* rhombohedral Cu2Ag4GaSi [R-3m]: GGA-PBE theoretical density 8.656 g/cc, mean distance to the closest neighbouring atom 2.711 Å, lattice constant a 4.469 Å, lattice parameter c 21.84 Å, average distance from the Cu site to its 8 nearest neighbors 2.735 Å
* triclinic NaNbOH3 [P-1], at 9 GPa: GGA-PBE theoretical density 3.929 g/cc, mean distance to the closest neighbouring atom 1.917 Å, d_min(Na–first shell) 2.043 Å, longest Na bond length in the first coordination shell 2.339 Å, ΔV/V_0 -20.36 %
* triclinic Ge4SSe3 [P-1]: r2SCAN+rVV10 theoretical density 5.065 g/cc, mean distance to the closest neighbouring atom 2.494 Å, lattice constant a 5.855 Å, unit-cell parameter b 5.855 Å, lattice parameter c 11.50 Å
* trigonal LuScMn2O6 [P-3m1]: GGA-PBEsol theoretical density 6.255 g/cc, mean distance to the closest neighbouring atom 1.955 Å, lattice constant a 3.407 Å, lattice parameter c 11.24 Å, average distance from the Lu site to its 6 nearest neighbors 2.195 Å
* trigonal Ga3InAs4 [P3m1]: GGA-PBEsol theoretical density 5.391 g/cc, mean distance to the closest neighbouring atom 2.475 Å, lattice constant a 4.062 Å, lattice parameter c 13.44 Å, average distance from the As site to its 4 nearest neighbors 2.500 Å
* monoclinic MgCdZn2O4 [Cm]: GGA-PBEsol theoretical density 5.337 g/cc, mean distance to the closest neighbouring atom 1.999 Å, lattice constant a 12.21 Å, unit-cell parameter b 3.319 Å, lattice parameter c 5.769 Å, lattice angle β of the conventional cell 118.1 °
* rhombohedral BaCaF2Br2 [R3m]: GGA-PBEsol theoretical density 4.055 g/cc, mean distance to the closest neighbouring atom 2.628 Å, lattice constant a 4.183 Å, lattice parameter c 30.41 Å, average distance from the Br site to its first coordination shell 3.293 Å
* α-Sn: GGA-PBE theoretical density 5.347 g/cc, mean distance to the closest neighbouring atom 2.882 Å, lattice constant a 6.656 Å, average distance from the Sn site to its 4 nearest neighbors 2.882 Å [experimental value: density 5.75 g/cm³ (grey tin, 293 K), a = 6.46 Å (α)]
* Zn2PCl [P-6m2]: r²SCAN theoretical density 4.045 g/cc, mean distance to the closest neighbouring atom 2.442 Å, lattice constant a 4.230 Å, lattice parameter c 5.223 Å, average distance from the Cl site to its 5 nearest neighbors 2.510 Å
* cubic KCdF3 [Pm-3m]: GGA-PBE theoretical density 3.888 g/cc, mean distance to the closest neighbouring atom 2.418 Å, lattice constant a 4.466 Å, average distance from the Cd site to its 6 nearest neighbors 2.233 Å
* rhombohedral Hg2AsI [R3m]: PBE+D3(BJ) theoretical density 7.367 g/cc, mean distance to the closest neighbouring atom 2.698 Å, lattice constant a 4.533 Å, lattice parameter c 22.92 Å, average distance from the Hg site to its first coordination shell 2.602 Å
* rhombohedral MgMnO2 [R-3m]: GGA-PBEsol (remark: not the ground state) theoretical density 4.584 g/cc, mean distance to the closest neighbouring atom 2.140 Å, lattice constant a 3.052 Å, lattice parameter c 14.99 Å, average distance from the Mn site to its 6 nearest neighbors 2.201 Å
* Sb2POBr [P4/nmm]: GGA-PBEsol theoretical density 5.661 g/cc, mean distance to the closest neighbouring atom 2.567 Å, lattice constant a 3.895 Å, lattice parameter c 14.33 Å, average distance from the Br site to its 9 nearest neighbors 3.241 Å
* B20 RuGe [P213]: GGA-PBE theoretical density 9.855 g/cc, mean distance to the closest neighbouring atom 2.468 Å, lattice constant a 4.892 Å, average distance from the Ge site to its 13 nearest neighbors 2.821 Å [experimental value: a = 4.847 Å (X-ray diffraction)]
* CdAg4Sb2 [R-3m]: GGA-PBE theoretical density 8.395 g/cc, mean distance to the closest neighbouring atom 2.930 Å, lattice constant a 4.719 Å, lattice parameter c 24.23 Å, average distance from the Cd site to its 14 nearest neighbors 3.472 Å
* antifluorite Rb2S, -3% biaxial strain in the (001) plane: GGA-PBE theoretical density 2.957 g/cc, mean distance to the closest neighbouring atom 3.335 Å, d_min(Rb–first shell) 3.335 Å, longest Rb bond length in the first coordination shell 3.335 Å, strain perpendicular to the (001) plane 2.041 % [experimental value: unstrained Rb2S (Fm-3m): density 2.913 g/cm³]